{"formula": "niobium ruthenium oxide (NbRu3O8)", "sg": "Cmmm", "xc": "GFN1-xTB (tight binding)", "remark": "without LO-TO splitting", "highest phonon wavenumber at q = 0 (without LO–TO splitting) [1/cm]": 617}
{"formula": "magnesium cadmium fluoride (Mg3CdF8)", "sg": "Cmmm", "case": "[100] axis strained uniaxially by +4.5%", "xc": "PBEsol", "atomic volume [Å^3/atom]": 12.4}
{"formula": "B5P2As2Sb", "sg": "Imm2", "xc": "PBEsol", "conduction-band effective mass [mₑ]": 0.34}
{"formula": "boron nitride", "sg": "F-43m", "case": "uniaxially strained by +2.4% along [110], zero transverse strain", "lab value": "BN (hexagonal layered, P63/mmc): smallest direct gap = 6.36 eV (film, 300 K, photocurrent excitation spectroscopy)", "xc": "GW (G₀W₀@PBE)", "computed lowest direct bandgap [eV]": 10.44}
{"formula": "calcium zirconium tin oxide (Ca2ZrSnO6)", "sg": "Fm-3m", "xc": "PBEsol", "formation enthalpy [eV atom⁻¹]": -2.74}
{"formula": "hafnium tantalum oxide (HfTaO4)", "sg": "P-4m2", "xc": "PBE", "remark": "without LO-TO splitting", "highest phonon wavenumber at q = 0 (without LO–TO splitting) [1/cm]": 650}
{"formula": "h-tungsten(VI) oxide", "sg": "P6/mmm", "xc": "PBE", "VRH shear modulus G [GPa]": 112.5, "Young's modulus (Voigt–Reuss–Hill average) [GPa]": 278.5, "energy relative to the P4/nmm phase [meV per atom]": 25.96}
{"formula": "SnSSe", "sg": "C2/m", "xc": "r2SCAN+rVV10", "atomic volume [Å^3/atom]": 24.8}
{"formula": "hafnium mononitride", "sg": "P-6m2", "lab value": "HfN (Fm-3m): volume = 11.53 Å³/atom (diffraction)", "xc": "PBE", "atomic volume [Å^3/atom]": 12.0}
{"formula": "rock-salt LuSe", "sg": "Fm-3m", "xc": "r2SCAN", "remark": "doubtful: it includes the strain energy of another functional's geometry", "formation enthalpy [eV atom⁻¹]": -1.81}
{"formula": "intermetallic Fe4Co3Pt", "sg": "P4/mmm", "xc": "PET-OMat-S (machine-learned potential)", "atomic volume [Å^3/atom]": 12.2}
{"formula": "indium gallium arsenide (In3GaAs4)", "sg": "P-43m", "xc": "PBE", "atomic volume [Å^3/atom]": 28.1}